SCAN run on rock-salt PbSe (space group Fm-3m) finished: cell volume per atom = 29.1 Å^3/atom; vs observed: volume = 28.67 Å³/atom (298 K, diffraction)
HSE06@PBE run on rutile zinc difluoride finished: calculated lowest direct band-gap energy E_dir = 6.117 eV; vs observed: band gap = 7.0 eV
DFT (PBEsol) run on NaMgAs (space group P4/nmm), biaxially strained by +2% in the (001) plane, cell otherwise fixed finished: me* = 0.10 m_e
r2SCAN meta-GGA run on iridium finished: cell volume per atom = 14.2 Å^3/atom; vs observed: volume = 14.15 Å³/atom (diffraction)